We ran r2SCAN+U on the manganese indium tantalum oxide Mn2InTaO6 in #146 and found that its mass density is 6.99 g cm⁻³ and its energy relative to competing phases is 21 meV atom⁻¹.
When Ti3N2F2 in #166 is calculated with r²SCAN (remark: the magnetic order is undecided), the magnetic moment is 0.17 μ_B/atom.
We ran r²SCAN on La4IrP2F2 in #166 and found that its ΔH_f is -2.29 eV per atom.
We ran r²SCAN on a neutral vacancy on the vanadium sublattice in VBO4 in #141 and found that its vacancy-induced change in total magnetic moment is 1 μB.
When CaLaLuO2F4 in #156 is calculated with r²SCAN, the magnetic moment is 0.00 μ_B/atom.
When the cubic antiperovskite La3AlN (211) surface is calculated with r²SCAN, the surface energy is 1.02 J/m².
When ordered Sc9Co4Ga2Ge0.5Si0.5 in #123 is calculated with r²SCAN, the energy relative to competing phases is 67 meV atom⁻¹ and the total DOS at the Fermi energy is 0.44 per eV per atom.
We ran r²SCAN on GeTa16Mo8Se47 in #8 and found that its bulk modulus is 35 GPa.
When the (100) face of palladium selenide PdSe in #135 is calculated with the study of adsorption in HSE06+D4 (starting from r2SCAN's structures), the CO adsorption energy (HSE06+D4) is -1.27 eV.
When the (101) surface of ErScNi in Pm (no spin) is calculated with r2SCAN+rVV10, the surface energy is 1.50 J/m².
We ran r²SCAN on MgNb2CO2 in #164 and found that its mass density is 6.47 g cm⁻³, its energy relative to competing phases is 157 meV atom⁻¹, its cohesion energy is 6.48 eV per atom and its total DOS at the Fermi energy is 0.15 per eV per atom.
We ran r²SCAN on ErAs in Fm-3m and found that its shear modulus is 62 GPa and its Young's modulus E is 149 GPa.
When the sodium copper oxide NaCuO2 in #12 is calculated with r²SCAN, the ΔH_f is -1.16 eV per atom.
We ran band alignment in G0W0 (on r2SCAN's bands) on the Ba2(PO4)I (112) surface in #140 (remark: the crystal distorts in a learned potential) and found that its ionisation energy of the most stable surface (G₀W₀) is 7.77 eV and its depth of the G0W0 conduction band minimum below the vacuum level at the most stable surface is 2.10 eV.
When BaZn(PO4)F in P21/c is calculated with r²SCAN, the calculated energy band gap is 4.86 eV.
When HfTi2TaNbC5 in #8 is calculated with r²SCAN, the average volume per atom is 11.0 Å^3/atom.
When Ba4AsSe3 in I4/mmm is calculated with r2SCAN+rVV10, the bulk modulus is 39 GPa.
We ran r²SCAN on Fe5Si in P-3m1 and found that its ΔH_f is -0.16 eV per atom.
We ran r2SCAN+U on the cesium ruthenium oxide CsRu3O6 in #11 and found that its magnetic moment is 0.00 μ_B/atom.
We ran r²SCAN on a neutral vacancy on the O sublattice in Ag β-alumina (AgAl11O17) and found that its vacancy-induced change in total magnetic moment is 0.00 μB.
We ran r²SCAN on Pd6Ge5Sb in #11 and found that its shear modulus is 43 GPa and its Young's modulus E is 116 GPa.
We ran DD-r2SCANH with spin-orbit coupling on AlGeSbO6 in #102 and found that its DD-r²SCANH E_g(min. direct) − E_g(fundamental) is 0.00 eV.
We ran r²SCAN on CdIn3GeN5 in #4 and found that its bulk modulus is 146 GPa.
We ran r²SCAN on the iron gallium aluminum selenide FeGaAlSe4 in #82 and found that its average volume per atom is 24.4 Å^3/atom.
When GeSi5 in #5 is calculated with r2SCAN+rVV10, the ΔH_f is 0.08 eV per atom.
We ran r2SCAN+rVV10 on the (001) surface of BeF2 in C2/m and found that its surface energy is 0.43 J/m².
When Sc4NiPd3 intermetallic in #229 is calculated with r²SCAN, the ΔH_f is -0.78 eV per atom.
We ran r²SCAN on Ag12Cu4TeBr15 in I-43m and found that its ΔH_f is -0.38 eV per atom.
We ran r²SCAN on Pd3Al4Ge in R-3m and found that its average volume per atom is 16.6 Å^3/atom.
We ran r²SCAN on NaNi6In13 intermetallic in #119 and found that its bulk modulus is 81 GPa.
When the strontium hafnium nitride SrHf2N3 in #164 is calculated with r²SCAN, the calculated energy band gap is 0.00 eV.
Experiment gives CuBS2 (I-42d) an optical gap of 3.61 eV (at an unstated temperature, by diffuse reflectance, on a powder). When chalcopyrite CuBS2 is calculated with HSE, the calculated energy band gap is 2.77 eV.